[r2SCAN+SOC] Si4C3Ge (P-4m2, tetragonal), neutral F at an interstitial site (F_{i}), 32-atom host supercell: D(E) averaged from about 0.4 eV below to about 0.4 eV above EF = 0.135 states/eV per atom
[LDA] GeSi2N4 (P21/m), (010) surface, 4.4 Å film: conduction band minimum below the vacuum level = 5.67 eV
[PBEsol] Ti2SiGe (C2/m, monoclinic) (remark: without LO-TO splitting): highest-frequency Γ mode without LO–TO splitting = 360 cm⁻¹
[PBEsol] Ba2NaO6Cl (Fm-3m, cubic): ρ_calc = 5.492 g/cm^3, average nearest-neighbor distance = 1.992 angstrom, a-axis length = 8.036 angstrom, mean Ba–neighbor distance (12 nearest neighbors) = 2.858 angstrom
[SevenNet-0 (machine-learned potential)] tetragonal WSi2(001) slab (I4/mmm, tetragonal), film 15.6 angstroms in thickness: E_surf = 1.13 J/m2
[MACE-MPA-0 (machine-learned potential)] GaAl6 (C2/m), neutral Ga vacancy, 35-atom cell, Al-rich: energy of formation = 0.52 eV
[HSE06@PBE] Na5Cl3I2(100) slab (C2/m, monoclinic), film 6.1 angstroms in thickness: calculated Eg (direct) = 4.043 eV
[SCAN] MnP-type PtGe(001) slab (Pnma, orthorhombic), film 12.2 angstroms in thickness: calculated band gap = 0.00 eV [lab value: bulk PtGe (Pnma): band gap 0 eV (a metal, no gap)]
[PBEsol] Al3NiPtTi(010) slab (Amm2, orthorhombic), film 5.8 angstroms in thickness: E_surf = 1.85 J/m2
[GFN1-xTB (tight binding)] zinc-blende InP (F-43m): mean atomic volume = 26.7 Å^3/atom [lab value: volume 25.03 Å³/atom (diffraction)]
[PBE] MoTiC (P3m1, trigonal) (remark: without LO-TO splitting): highest-frequency Γ mode without LO–TO splitting = 650 cm⁻¹
[LDA] ZrGe (Pnma, orthorhombic) (remark: doubtful: it includes the strain energy of another functional's geometry): formation energy = -0.90 eV atom⁻¹